DFT results

At the MACE-MPA-0 (machine-learned potential) level, MnTe in P63/mmc (-1% biaxial strain in the (0001) plane) shows a V/N of 24 A^3/atom. In the lab, unstrained MnTe (P63/mmc) shows a volume of 25.25 Å³/atom (diffraction).
At the HSE06 level, CdNi2Ta in P4/mmm shows a V/N of 15 A^3/atom.
According to r²SCAN+SOC, InPd5Zr4 in P4/mmm has a V/N of 19 A^3/atom.
According to r2SCAN, Co6Fe2NiSc3 in R-3m has a V/N of 13 A^3/atom.